Simulation summary

## PbFCl-type barium fluoroiodide
PBEsol, at 300 K with vibrations results
vibrationally corrected PBEsol equilibrium volume at 300 K: 28.49 Å³/atom
experiment: volume = 28.74 Å³/atom (diffraction)

## NiBe₃Al₂ in #63
PBEsol, at 300 K with vibrations results
vibrationally corrected PBEsol equilibrium volume at 300 K: 10.50 Å³/atom

## K2NiF4-type Rb₂MgF₄
PBEsol, at 300 K with vibrations results
vibrationally corrected PBEsol equilibrium volume at 300 K: 16.60 Å³/atom

## iron trialuminide in #136
PBEsol, at 300 K with vibrations results
vibrationally corrected PBEsol equilibrium volume at 300 K: 15.38 Å³/atom

## rosiaite-type strontium metaantimonate
PBEsol, at 300 K with vibrations results
vibrationally corrected PBEsol equilibrium volume at 300 K: 14.65 Å³/atom
experiment: volume = 14.35 Å³/atom (294 K, diffraction)

## Lu₂ThS₄ in #10
PBEsol, at 300 K with vibrations results
vibrationally corrected PBEsol equilibrium volume at 300 K: 23.06 Å³/atom

## MgAlSiN₃ in #4
PBEsol, at 300 K with vibrations results
vibrationally corrected PBEsol equilibrium volume at 300 K: 10.70 Å³/atom

## Rh4Pt2Al7 in R-3m
PBEsol, at 300 K with vibrations results
vibrationally corrected PBEsol equilibrium volume at 300 K: 14.30 Å³/atom

## NaRhS₂ in #166
PBEsol, at 300 K with vibrations results
vibrationally corrected PBEsol equilibrium volume at 300 K: 17.62 Å³/atom

## CaMgU₂O₈ in #12
PBEsol, at 300 K with vibrations results
vibrationally corrected PBEsol equilibrium volume at 300 K: 13.58 Å³/atom

## Ba(OH)₂·H₂O in #6
PBEsol, at 300 K with vibrations results
vibrationally corrected PBEsol equilibrium volume at 300 K: 10.44 Å³/atom